C10H24Br6Ga2P2 (P-1): theory against experiment

Volume
- measured: 13.21 Å³/atom (120 K, diffraction)
- calculated, r2SCAN+rVV10: 12.77 Å³/atom